Computed values

When La2GaNiB2N2 (P-4m2) is calculated with DFT-HSE06 (remark: without LO-TO splitting), the highest-frequency Γ mode without LO–TO splitting is 1039 cm⁻¹.

We ran DFT-HSE06 on CdCs₂O₂ (I4/mmm) (constrained to the Rb₂CdO₂ lattice) and found that its computed electronic band gap is 3.07 eV.

We ran MACE-MPA-0 (machine-learned potential) on AlN₃Sc₂ (I4/mmm) ((001) in-plane biaxial strain of +2%) and found that its strain energy E_s is 8.302 meV atom⁻¹ and its average in-plane stress (tensile positive) is 5.931 GPa.

We ran DFT-HSE06 on AlGa₃N₂P₂ (P3m1) and found that its C44 is 53.75 GPa, its Poisson's ratio (Voigt–Reuss–Hill average) is 0.268, its empirically estimated Vickers hardness is 9.775 GPa, its isotropic aggregate V_P is 6.862 km s⁻¹, its polycrystalline shear wave velocity is 3.864 km s⁻¹ and its Debye temperature (elastic) is 512.1 K.

When Au₅V (P2/m) ((001) in-plane biaxial strain of -0.75%) is calculated with vdW-DF2, the net magnetization is 0.00 μ_B/atom.

We ran RS-DDH on H (Pa3̄) (at a pressure of 3 GPa) and found that its computed electronic band gap is 12.88 eV. Measurements on H2 (P63/mmc) at ambient pressure find a band gap of 14.5 eV (vacuum-ultraviolet absorption).

We ran GFN1-xTB (tight binding) on zinc-blende GaN (F-43m) (-1.6% biaxial strain in the (001) plane) and found that its strain energy E_s is 3.142 meV atom⁻¹ and its average in-plane stress (tensile positive) is -2.462 GPa.

We ran DFT-HSE06 on NiAs-type BaO (P63/mmc) and found that its mean atomic volume is 20.4 A^3/atom.

When SSn₄Sr₂Te₅ (C2/m) is calculated with DFT (LDA), the mean atomic volume is 30.8 A^3/atom.

We ran DFT-HSE06 on In2MnZnF6 (Fm-3m) (+2% biaxial strain in the (110) plane, other dimensions held) and found that its largest local magnetic moment (spin contribution) is 4.507 μB, its strain energy E_s is 5.620 meV atom⁻¹ and its average in-plane stress (tensile positive) is 2.864 GPa.

When La2Ge2Se (R-3m) (on the lattice of La2Ge2Te) is calculated with DFT-r2SCAN, the mean nearest-neighbour (NN) spacing is 2.982 angstrom and the average Se-site bond length (6 nearest neighbors) is 3.264 angstrom.

We ran mTASK on In₂N₃Sc (Imm2) and found that its direction-averaged hole mass m_h (harmonic mean) is 1.005 m0.

We ran DFT-PBEsol on O₃SZn₄ (I4̄2m) (at a pressure of 12 GPa) (remark: doubtful) and found that its one-third of the trace of the high-frequency dielectric tensor is 5.633 and its static refractive index n(0) averaged over directions is 2.373.

We ran DFT-PBEsol on MnSi₂ (P4/mmm) and found that its C12 is 145.0 GPa, its C13 is 123.3 GPa, its C33 is 393.4 GPa, its C44 is 118.7 GPa, its largest local magnetic moment (spin contribution) is 0.335 μB and its Poisson's ratio (Voigt–Reuss–Hill average) is 0.268.

When TiNbAl4 (F-43m) is calculated with DFT-PBEsol, the mean atomic volume is 15.6 A^3/atom.

When rutile-type ZrO2 (P42/mnm) (+1% biaxial strain in the (001) plane) is calculated with DFT-r2SCAN, the mean atomic volume is 13.1 A^3/atom. In experiments on unstrained ZrO2 (P21/c), the volume is 11.70 Å³/atom (diffraction).

We ran DFT-r2SCAN on Ag₃Bi (Pmmn) (constrained to the Ag₃Sb lattice) (remark: without LO-TO splitting) and found that its highest-frequency Γ mode without LO–TO splitting is 141 cm⁻¹.

When Lu₄NO₃ (Pm3̄m) is calculated with SevenNet-0 (machine-learned potential), the isotropic aggregate V_P is 4.555 km s⁻¹, the polycrystalline shear wave velocity is 2.430 km s⁻¹ and the Debye temperature (elastic) is 346.0 K.

When Mo₂TaW (P4/mmm) is calculated with DFT-HSE06, the computed electronic band gap is 0.00 eV.

We ran MACE-MPA-0 (machine-learned potential) on Ti2PtPd (P4/mmm) and found that its C44 is 75.90 GPa, its Poisson's ratio (Voigt–Reuss–Hill average) is 0.369, its isotropic aggregate V_P is 4.789 km s⁻¹, its polycrystalline shear wave velocity is 2.182 km s⁻¹ and its Debye temperature (elastic) is 292.9 K.

When Co₃Ni₂RuSc₆ (I4mm) is calculated with DFT-PBEsol, the electronic DOS in a window of about ±0.4 eV centered on the Fermi energy is 0.533 states/eV per atom, the spin polarization near the Fermi level is 5.22 %, the G_VRH is 58.72 GPa, the Young's modulus (Voigt–Reuss–Hill average) is 152.9 GPa, the maximum zone-centre vibrational frequency of the computational cell is 308.4 cm⁻¹ and the largest local magnetic moment (spin contribution) is 0.417 μB.

When In3GaP3As (Pmm2) (on the lattice of In3GaP3Sb) is calculated with MS0, the computed electronic band gap is 0.53 eV.

We ran DFT-PBEsol on HfNb₂ (P6̄m2) and found that its ρ_0λ along c is 10.40 10⁻¹⁶ Ω m².

We ran HSE12 on L12 Cu₃Fe (remark: not the ground state) and found that its electronic DOS in a window of about ±0.2 eV centered on the Fermi energy is 0.699 states/eV per atom, its spin polarization near the Fermi level is -64.58 % and its largest local magnetic moment (spin contribution) is 3.553 μB.